With revPBE+D3, we obtain for La2MgTiO6 (P21/c) a volume of 12.2 Å³ per atom. As measured, it has a volume of 12.10 Å³/atom (diffraction).

With optB86b-vdW, we obtain for CuAl2O4 spinel a computed energy gap of 0.00 eV.

With PBEsol, we obtain for InI (Cmcm) a volume of 34.6 Å³ per atom. Experimentally, it has a volume of 37.35 Å³/atom (diffraction).

With r2SCAN, we obtain for isoferroplatinum (FePt3) (remark: in its own antiferromagnetic order) a net magnetization of 0.00 Bohr magnetons per atom. In the lab, FePt3 (disordered, Fm-3m) shows a saturation moment per atom of 1 μB (disordered by plastic deformation, 24.9 at.% Fe).

With BEEF-vdW, we obtain for GdAlO3 perovskite (Pnma) a shear modulus (isotropic average) of 109 GPa, an effective isotropic Young modulus Y of 273 GPa, an effective isotropic Poisson ratio of 0.249, an elastic tensor component C11 of 275 GPa, an elastic tensor component C12 of 116 GPa and an elastic tensor component C13 of 103 GPa. Experimentally, GdAlO3 (Pnma) has a shear modulus of 120 GPa (perovskite, isotropic aggregate).

Calculations on omeiite (OsAs2) with revTPSS yield a lattice constant a of 5.426 angstrom, a b lattice parameter of 6.198 angstrom and a cell length c of 2.996 angstrom. As measured, it has a = 5.412, b = 6.19, c = 3.013 Å (diffraction, on the paper's own axes).

With revTPSS, we obtain for tetragonal FeTe a volume of 21.2 Å³ per atom. Experimentally, FeTe (P63/mmc) has a volume of 17.67 Å³/atom (diffraction).

With PBE0, we obtain for MoPt2-type VPt2 (Immm) a lattice constant a of 2.738 angstrom, a b lattice parameter of 3.851 angstrom and a cell length c of 8.351 angstrom. As measured, it has a = 2.724 Å (X-ray powder diffraction, on the paper's own axes).

Calculations on Ca10Ge16B6O51 (Pba2) (based on the r2SCAN crystal structure) with B3LYP yield a computed energy gap of 5.21 eV.

Calculations on γ-CuI with HSE06, corrected for spin-orbit coupling yield a ΔEf of -0.37 eV atom⁻¹. In experiments on it, the formation enthalpy is -67.8 kJ/mol (298.15 K).

With G₀W₀@HSE06, we obtain for TlAsS2 (P21/c) (on the r2SCAN+rVV10 structure) a computed smallest direct band-gap energy Eg,dir of 2.83 eV. In experiments on it, the band gap is 2.25 eV (lorandite, single crystal, polarized optical spectroscopy).

Calculations on Ni2P (P-62m) with LDA yield a ΔEf of -0.59 eV atom⁻¹. Measurements on Ni2P (P-62m) find a formation enthalpy of -0.636 eV/atom (298 K).

Calculations on L12 PdCu3 with optB86b-vdW yield a ΔEf of -0.10 eV atom⁻¹.

With r²SCAN+rVV10, we obtain for beta-pyrochlore CsOs2O6 a volume of 14.4 Å³ per atom.

Calculations on rock-salt CaSe (Fm-3m) with PET-OMATPES (a learned potential that was trained on r²SCAN), at its own relaxed structure and not DFT's yield a ΔEf of -2.32 eV atom⁻¹. Measurements on it find a formation enthalpy of -368.2 kJ/mol, or -1.908 eV/atom (single crystal, 298 K).

Calculations on CeRhIn5 (P4/mmm) with r2SCAN yield a μ_spin(Ce) of 0.95 Bohr magnetons. In the lab, it shows an ordered moment of 0.54 μB (for Ce, at 1.5 K, by neutron diffraction, on a single crystal).

Calculations on spinel CdCr2S4 with revPBE (remark: of the electrons alone, at long wavelengths) yield a refractive index (RI) of 3.14 and a birefringence of 0.000. Measurements on it find a refractive index of 2.97 (spinel, at 1500 nm, 298 K, ellipsometry).

Calculations on BaCuSF (P4/nmm) with BEEF-vdW yield a computed smallest direct band-gap energy Eg,dir of 1.81 eV. In experiments on it, the band gap is 3.2 eV (298 K, bulk sample, undoped).

With HSE06+D3, we obtain for antifluorite K2Te a volume of 42.1 Å³ per atom. In experiments on K2Te (Fm-3m), the volume is 46.50 Å³/atom (diffraction).

Calculations on chalcopyrite MgSiP2 with r²SCAN+rVV10 yield a computed smallest direct band-gap energy Eg,dir of 1.55 eV. When it is measured, the band gap is 2.03 eV (chalcopyrite).

With AM05, we obtain for hcp Ru a volume of 13.2 Å³ per atom. Experiment gives Ru (P63/mmc) a volume of 13.55 Å³/atom (diffraction).

Calculations on huanzalaite (MgWO4) with PBE0 yield a computed energy gap of 5.72 eV. Experimentally, it has a band gap of 4.06 eV (wolframite, direct, optical absorption).

Calculations on CaCu5-type LaNi5 (P6/mmm) with RPBE yield a lattice constant a of 5.053 angstrom and a cell length c of 4.023 angstrom. Measurements on LaNi5 (P6/mmm) find a = 5.017, c = 3.986 Å (polycrystal).

With HSEsol, we obtain for K3Ta2AsS11 (Cc) a computed smallest direct band-gap energy Eg,dir of 2.81 eV. As measured, K3Ta2AsS11 (Cc) has an optical gap of 2.21 eV (powder, electronic absorption spectroscopy).

With SCAN, we obtain for Na2Ti2As2O (I4/mmm) (remark: in its own antiferromagnetic order) a net magnetization of 0.00 Bohr magnetons per atom.

Calculations on C49 ZrSi2 with r²SCAN+D4 yield a shear modulus (isotropic average) of 103 GPa, an effective isotropic Young modulus Y of 246 GPa, an effective isotropic Poisson ratio of 0.192, an elastic tensor component C11 of 254 GPa, an elastic tensor component C12 of 79.1 GPa and an elastic tensor component C13 of 89.8 GPa. Experimentally, it has a Young's modulus of 234.8 GPa (orthorhombic) and a Poisson's ratio of 0.22.

Calculations on NaBrO3 (P213) with HSE06 yield a bulk modulus of 27 GPa. When it is measured, the bulk modulus is 29.96 GPa (cubic, single crystal, 298 K, Hill average of single-crystal constants, adiabatic, ultrasonic pulse).

With AM05, we obtain for dwornikite (NiSO4·H2O) (remark: in its own antiferromagnetic order) a net magnetization of 0.00 Bohr magnetons per atom.

With vdW-DF-cx, we obtain for NaAl11O17 (P63/mmc) an elastic tensor component C33 of 258 GPa, an elastic tensor component C44 of 38.8 GPa and an elastic tensor component C66 of 99.1 GPa. In experiments on it, the C33 is 230 GPa (beta alumina, single crystal, optical interferometry), the C44 is 45 GPa (beta alumina, single crystal, optical interferometry) and the C66 is 108 GPa (beta alumina, single crystal, optical interferometry).

With LAK, we obtain for L12 YPd3 (Pm-3m) a net magnetization of 0.00 Bohr magnetons per atom.

With HSE06, we obtain for CaFeSi2O6 hedenbergite a bulk modulus of 108 GPa. In the lab, it shows a bulk modulus of 117 GPa (monoclinic clinopyroxene, single crystal, 300 K, single-crystal XRD in diamond anvil cell).

Calculations on orthorhombic Cr3C2 with HSE06+D3 yield a lattice constant a of 5.569 angstrom, a b lattice parameter of 2.755 angstrom and a cell length c of 11.565 angstrom. Experiment gives it a = 5.54, b = 2.833, c = 11.494 Å (diffraction, on the paper's own axes).